DFT results

Tl6NbAsSe8 (space group P-43m), -1% equibiaxial strain in (001) by PBE → m_h* (harmonic average over directions) 1.001 m_0, strain energy 0.852 meV/atom, ⟨σ_∥⟩ (tension positive) -0.386 GPa
K2Li2AsBr (space group R3m) by HSEsol → calculated band gap 0.86 eV
Fe (space group Fm-3m) by SCAN → c44 318.0 GPa, Poisson's ratio (Voigt–Reuss–Hill average) 0.251, polycrystalline longitudinal sound velocity 8.189 km/s, polycrystalline transverse sound velocity 4.723 km/s, θ_D^el 728.7 K; vs experiment: Fe (Im-3m): longitudinal speed of sound 5.9 km/s (isotropic material), transverse speed of sound 3224 m/s (293 K); Fe (phase not stated): Debye temperature 470 K (low temperature limit); Fe (α, bcc, Im-3m): Poisson's ratio 0.28
SrCu2O3 (space group Cmmm), at 3 GPa by PBEsol (remark: without LO-TO splitting) → top zone-centre optical mode 620 cm^-1
Zr3TiO8 (space group Amm2), at 4 GPa by mBJ (remark: doubtful) → average electron effective mass 3.48 m_0
Li3LaBi2 intermetallic (space group P-3m1), +1% equibiaxial strain in (0001) by r2SCAN+D3(BJ)-ATM → softest optical mode frequency at q = 0 (negative if unstable) 63.93 cm^-1
Ti7Cr2Ni9 intermetallic (space group P-3) by PBE → total magnetic moment per atom 0.25 μB/atom
Sr2TiPbO6 (strontium titanium lead oxide) (space group P4/mmm) by PBEsol → average volume per atom 13.4 Å³ per atom
low cristobalite (SiO2), +2.25% [001]/[100] shear strain by LDA → low-frequency dielectric constant 4.1; vs experiment: unstrained SiO2 (cristobalite, P41212): static permittivity 3.81 (ceramic, microwave frequency)
TiCoNi2Al4 intermetallic (space group Pm) by PBEsol → formation enthalpy -0.31 eV atom⁻¹
ZnSnS2, sheet by PBE (remark: doubtful) → conduction band minimum below the vacuum level 4.33 eV
LaAsO4 (space group I4_1/amd), pressurized to 16 GPa by LDA → average volume per atom 13.2 Å³ per atom
TaIrSi (space group Pnma) by PBEsol → average volume per atom 14.5 Å³ per atom; vs experiment: volume 14.64 Å³/atom (diffraction)
VSe2 (vanadium selenide), atomically thin sheet, +0.5% uniaxial strain along the shortest lattice vector by optB88-vdW (remark: not the ground state; doubtful) → total magnetic moment per atom 0.13 μB/atom
HfTi2VO8 (hafnium titanium vanadium oxide) (space group Pm), under uniaxial strain of +1.6% in the [100] direction by r2SCAN+D3(BJ)-ATM → largest local magnetic moment (spin contribution) 0.785 Bohr magnetons
TaNb2N3 (tantalum niobium nitride) (space group P-3m1), pressurized to 10 GPa by r2SCAN → average volume per atom 10.4 Å³ per atom
ZrN (space group Fm-3m), on the lattice of NbN by MACE-MPA-0 (machine-learned potential) (remark: without LO-TO splitting) → top zone-centre optical mode 517 cm^-1
wurtzite CdSe (space group P6_3mc), under uniaxial strain of -1.5% in the [0001] direction by PBEsol → softest optical mode frequency at q = 0 (negative if unstable) 32.12 cm^-1
HfV2TiSi8 (hafnium vanadium titanium silicide) (space group Cm), lattice parameters set to HfZr2TiSi8 values by PBEsol → density of states within about 0.4 eV of the Fermi energy 0.535 states/eV per atom
Nb2TaMoP4 (niobium tantalum molybdenum phosphide) (space group P-6m2) by MACE-MPA-0 (machine-learned potential) → average volume per atom 15.2 Å³ per atom
Pt4GeSi3 (space group R3m) by PBE → average volume per atom 15.6 Å³ per atom
HfZrO4 (hafnium zirconium oxide) (space group P4/nbm) by r2SCAN → mass density 8.417 g cm⁻³, average nearest-neighbor distance 2.080 Å, length of lattice vector a 5.095 Å, cell length c 5.071 Å, mean bond length between the Zr site and its 4 nearest neighbours 2.058 Å
HfSi5C6 (space group P3m1) by GFN1-xTB (tight binding) → Voigt–Reuss–Hill shear modulus 43.39 GPa, isotropic Young's modulus in the Voigt–Reuss–Hill (VRH) scheme 120.3 GPa, c11 342.6 GPa, c12 108.7 GPa, c13 80.60 GPa
HgCd4S4Se (space group I-4m2) by LDA → average volume per atom 24.5 Å³ per atom
Ag2Cu3InSn2 intermetallic (space group Pm), +2% equibiaxial strain in (100) by PBE → average volume per atom 19.0 Å³ per atom
NaCdCoF6 (space group P321) by r2SCAN → total magnetic moment per atom 0.15 μB/atom
YIn3N4 (space group Pm-3m) by PBE → mass density 7.484 g cm⁻³, average nearest-neighbor distance 2.385 Å, length of lattice vector a 4.771 Å, mean bond length between the Y site and its 6 nearest neighbours 2.385 Å
B2 MgAg (space group Pm-3m) by r2SCAN → B_0 71 GPa; vs experiment: bulk modulus 68.6 GPa (beta', single crystal, 77 K, from single-crystal elastic constants)
HfZrSnO6 (hafnium zirconium tin oxide) (space group P3m1) by LAK → calculated band gap 3.25 eV
Mg2Cd4Se3Te3 (space group P3m1), lattice parameters set to Mg2Zn4Se3Te3 values by HSE03 → calculated smallest direct gap 1.239 eV
MoMnN (molybdenum manganese nitride) (space group I-4m2) by MACE-MPA-0 (machine-learned potential) → average volume per atom 11.3 Å³ per atom
SnSi2O6 (space group C222) by MACE-MPA-0+D3(BJ) (machine-learned potential) → average volume per atom 16.2 Å³ per atom